First-principles data

AlIn2P2Sb in I-4m2, No. 119; DFT (LDA); reciprocal of the direction-averaged inverse hole effective mass 0.118 m0
B2 RuZr, -1.5% (001) biaxial strain; DFT-PBEsol (remark: doubtful); average vF 6.372 10⁵ m/s
Au5Ba in P6/mmm, No. 191; DFT-PBE; heat of formation -0.46 eV per atom
Al2AgTi in P4/mmm, No. 123; DFT-PBEsol; theoretical electronic band gap 0.00 eV
L10 AgPd in P4/mmm, No. 123; rVV10; density of states within about 0.2 eV of the Fermi energy 0.457 states/eV per atom; average vF 6.840 10⁵ m/s; direction-averaged ωp 6.416 eV; ħω_p,ab 6.616 eV; c-axis Drude plasma frequency 5.996 eV; ρ0λ averaged over transport directions 9.974 10⁻¹⁶ Ω m²
AlNiRuTa in P4mm, No. 99; DFT-r2SCAN; min. optical phonon freq. at Γ (imag. as negative) 132.6 cm⁻¹
PtRhIr2 in P4mm, No. 99; PET-MAD-S 1.6 (machine-learned potential); heat of formation -0.01 eV per atom
ordered Ge0.75Si0.25 in P-4m2, No. 115, +1.5% (001) biaxial strain; DFT-PBE; V/N 23.4 Å^3/atom
ZnO in F-43m, No. 216; DFT-PBEsol; bulk modulus B 145 GPa [observed: ZnO (hexagonal, P63mc): bulk modulus 143 GPa (293 K, polycrystal average from single-crystal data)]
cassiterite (SnO2), relaxed from the rutile structure; DFT-PBEsol; single-crystal elastic constant C33 402.8 GPa; single-crystal elastic constant C44 89.10 GPa; Poisson's ratio (Hill) 0.300 [observed: C33 449.6 GPa (single crystal), C44 103.1 GPa (cassiterite (rutile structure), 298 K), Poisson's ratio 0.29 (single crystal, Voigt-Reuss-Hill average of ultrasonic elastic constants)]
TaNbMo2 in Fm-3m; DFT-r2SCAN; V/N 16.6 Å^3/atom
SrSi in Cmcm, No. 63; optB88-vdW; density of states within about 0.2 eV of the Fermi energy 0.347 states/eV per atom